Simulation summary

β-tin(IV) nitride; PET-OMat-S+D3(BJ) (machine-learned potential); V/N: 16.8 Å³ per atom
CaCdF4 (P4/mmm); GGA-PBE; V/N: 13.9 Å³ per atom
Al3AuLa (I4mm); GGA-PBEsol; V/N: 20.5 Å³ per atom
MoWP2I2 (Pmc2_1); r²SCAN+D3(BJ); V/N: 22.5 Å³ per atom
RuNi (P4/mmm); GGA-PBEsol; V/N: 11.9 Å³ per atom
lithium tantalate (P4mm); GGA-PBE; V/N: 12.4 Å³ per atom [measured: LiTaO3 (R3c): volume 10.57 Å³/atom (293 K, diffraction)]
cubic boron antimonide; LDA; V/N: 17.5 Å³ per atom
rocksalt thallium(I) bromide; GGA-PBEsol; V/N: 35.3 Å³ per atom [measured: TlBr (Pm-3m): volume 31.52 Å³/atom (diffraction)]